Computed values

KBiS2 (R-3m) by r2SCAN → lattice constant a 4.128 Å, lattice constant c 22.19 Å, density 4.751 g/cm³, mean distance to the nearest neighbour 2.939 Å, shortest distance between two atoms 2.854 Å; vs observed: a = 4.13, c = 22.095 Å (293 K, synchrotron powder diffraction)
Co1 Ni2 Si6 (Immm) by PBEsol → lattice constant a 3.784 Å, lattice constant b 5.332 Å, lattice constant c 11.35 Å, density 5.002 g/cm³, mean distance to the nearest neighbour 2.303 Å, shortest distance between two atoms 2.295 Å
Cu1 O2 Sn1 (P4mm) by rev-vdW-DF2 → lattice constant a 3.828 Å, lattice constant c 4.370 Å, density 5.557 g/cm³, mean distance to the nearest neighbour 2.025 Å, mean spacing of the layers 4.370 Å
C3 Si2 (R-3m), substitutional B on the C site (next to 4 Si), 5.56% B doping by PBEsol → lattice constant a 3.006 Å, lattice constant c 36.99 Å, mean distance from the doped site to its 4 nearest neighbours 1.886 Å, change in volume per atom 1.233 %
FePd3 (Pmmm) by PBE → lattice constant a 2.764 Å, lattice constant b 3.802 Å, lattice constant c 5.591 Å, density 10.60 g/cm³, mean distance to the nearest neighbour 2.711 Å, shortest distance between two atoms 2.686 Å
C49 TiSi2 by PBE → lattice constant a 3.547 Å, lattice constant b 13.56 Å, lattice constant c 3.579 Å; vs observed: TiSi2 (Cmcm): a = 3.55, b = 13.49, c = 3.55 Å (film, X-ray diffraction, on the paper's own axes)
4H-SiC (P63mc), B substituting for C (site 1 of 2), under -1.6% of biaxial strain in the (0001) plane, 1 in 16 by PBEsol → lattice constant a 3.030 Å, lattice constant c 10.21 Å, mean distance from the doped site to its 4 nearest neighbours 1.929 Å, change in volume per atom 0.969 %
SrCa (P4/mmm) by PBE → lattice constant a 4.073 Å, lattice constant c 5.874 Å, density 2.176 g/cm³, mean distance to the nearest neighbour 4.073 Å, shortest distance between two atoms 4.073 Å